Computed values

According to optPBE-vdW, neutral N_C in Zr4CuC2N [R-3m, no. 166] (32-atom supercell, elemental reference states) (remark: doubtful: it includes the strain energy of another functional's geometry) has an E_form of -1.85 eV.
At the LDA (VWN) level, the (110) surface of Au2AgAl [P4/mmm, no. 123] (slab thickness = 8.7 Å) (remark: doubtful: it includes the strain energy of another functional's geometry) shows a surface energy per unit area of 1.20 J m-2.
At the r2SCAN+rVV10 level, the (001) surface of Ti8In [I4/mmm, no. 139] (slab thickness = 3.9 Å) shows a vacuum work function of 3.79 eV.
At the HSE level, the (101) surface of Ta5W [P4/mmm, no. 123] (slab thickness = 12.4 Å) (remark: doubtful: it includes the strain energy of another functional's geometry) shows a surface energy per unit area of 3.04 J m-2.
At the GGA-PBEsol level, Se substituting for Te in a sheet of ZrTeHI (1 in 9) (remark: doubtful) shows an ionization potential (IP) of 4.29 eV.
According to MACE-MPA-0 (machine-learned potential), Sr3MgIn2 [P2/m, no. 10] has a volume of 34.7 Å^3/atom.
According to WC, Ni substituting for Ag in AgTaCl6 [R-3] (1 in 4) has a total spin moment per cell of 1 μB and a max. atomic spin moment ms of 1.211 μB.
At the HSE06@PBE level, the (001) surface of scheelite-type CaMoO4 [I41/a] (5.7 Å film) shows a computed minimum vertical band gap of 5.510 eV. Measurements on bulk CaMoO4 (I41/a) find a band gap of 3.87 eV (powder, optical band gap).